Calculated properties

Task: estimate the r2SCAN meta-GGA result for Ta₆NiPt₃ (Amm2).
Answer: average distance between Pt and its 9 nearest neighbours 2.767 Å

Q: What does r2SCAN meta-GGA give for CaSn₂S₃ (I4/mmm)?
A: The E_form is -1.09 eV/atom.

Q: What does SevenNet-l3i5 (machine-learned potential) give for In₄AlN₂P₃ (R3m)?
A: The E_form is -0.13 eV/atom.

Q: What does r2SCAN meta-GGA give for ZrPtSi₂ (R-3m)?
A: The E_form is -0.74 eV/atom.

Task: estimate the PET-MAD-S 1.6 (machine-learned potential) result for RbNaPtC2 (P3m1).
Answer: second-order elastic constant C44 4.71 GPa and Hill-averaged Poisson ratio 0.327

Task: estimate the r2SCAN meta-GGA result for CuZn₂Si (Pmm2) (same cell size and shape as CuZn₂Al).
Answer: density of electronic states g(E) within roughly 0.2 eV on either side of the Fermi level 0.323 states/eV per atom, Drude ħω_p (rms average over x, y and z) 8.266 eV and direction-averaged ρλ 8.037 10⁻¹⁶ Ω m²

Task: estimate the PET-OMat-S (machine-learned potential) result for CaAgIn (I4/mmm).
Answer: atomic volume 26.9 Å^3/atom

Q: What does PET-OMat-S (machine-learned potential) give for In₃Al₂Sb₃As₂ (R3m) (under 1.5 GPa)?
A: The atomic volume is 30.2 Å^3/atom.

In experiments on unstrained SiP (Cmc21), the band gap is 1.71 eV.
Task: estimate the HSE06+D3(BJ) result for SiP (R3m) (+3% uniaxial strain along [1-100]).
Answer: computed band gap 0.46 eV

Q: What does HSE06 hybrid DFT give for Sc₃InN₄ (P-43m)?
A: The computed band gap is 3.46 eV.

Task: estimate the DFT (PBEsol) result for La3Te2S (P-3m1) (at 4 GPa).
Answer: atomic volume 28.2 Å^3/atom

Task: estimate the PET-OMAD-S (machine-learned potential) result for Pd₄Zn₂InSn (P4/mmm).
Answer: E_form -0.53 eV/atom

Task: estimate the SevenNet-l3i5+D3(BJ) (machine-learned potential) result for Cs2Rb2AuI2Cl (P2/m).
Answer: G_H 4.33 GPa, Hill Young's modulus E_H 11.63 GPa, maximum zone-centre phonon frequency ω_max of the modelled cell 118.1 cm-1, Rb₄AuI₂Cl–Cs₄AuI₂Cl mixing energy (P2/m endmembers as reference) 7.512 meV per atom, Hill-averaged Poisson ratio 0.342 and longitudinal acoustic velocity (polycrystalline average) 2.100 km/s

In the lab, MoSe2 (3-layer polytype, R3m) shows an optical gap of 1.4 eV (nanostructure, 2 layers, 4 K, photoluminescence).
Task: estimate the r2SCAN+rVV10 result for 3R-molybdenum diselenide (R3m) (+2.4% biaxial strain parallel to (0001)).
Answer: computed band gap 0.66 eV

Q: What does DFT (PBEsol) give for lithium hexafluorotantalate (Fm-3m) (remark: without LO-TO splitting)?
A: The highest optical phonon frequency at Γ is 704 cm-1.

Q: What does r2SCAN meta-GGA give for MgCd₂ZnS₄ (Pmm2)?
A: The electron band mass is 0.20 m0.

Task: estimate the DFT (PBEsol) result for AcCuOTe (P4/nmm) (+2% (001) biaxial strain, out-of-plane dimension fixed) (remark: doubtful).
Answer: total (electronic + ionic) dielectric constant 20.3

Task: estimate the MACE-MPA-0 (machine-learned potential) result for BaRhZn₂ (R-3m).
Answer: atomic volume 24.2 Å^3/atom

Q: What does HSE06 hybrid DFT give for YAgO (P4/nmm)?
A: The E_form is -2.13 eV/atom.

Q: What does HSEsol give for Sc₂GaN₃ (P2/m)?
A: The computed band gap is 1.61 eV.

Task: estimate the DFT (PBEsol) result for AuHg₂BSe₂S₂ (Pmn2₁).
Answer: K_0 55 GPa

Q: What does WC give for Pd₄Se (P-42₁c)?
A: The density of electronic states g(E) within roughly 0.2 eV on either side of the Fermi level is 0.479 states/eV per atom.

Task: estimate the r2SCAN meta-GGA result for wurtzite zinc selenide (uniaxial strain ε = +0.5% along [11-20]).
Answer: E_strain 0.141 meV per atom and uniaxial normal stress (compression negative) 0.397 GPa

Q: What does HSE06 hybrid DFT give for Ta₃MoGa₂C₂ (P3m1)?
A: The E_form is -0.52 eV/atom.